{"formula": "Na2Ta4O11", "sg": "R-3c, No. 167", "measured": "smallest direct gap 4.5 eV (powder, UV-vis diffuse reflectance)", "xc": "r²SCAN+U", "calculated least direct gap [eV]": 4.13}
{"formula": "LiCu4B10C10N10I5", "sg": "Pm, No. 6", "xc": "HSE06", "calculated least direct gap [eV]": 0.10}
{"formula": "RbCu2I2Br", "sg": "Imm2, No. 44", "xc": "HSE06", "calculated least direct gap [eV]": 3.12}
{"formula": "ZnNi4O8", "sg": "Imm2, No. 44", "xc": "r²SCAN+U", "calculated least direct gap [eV]": 0.68}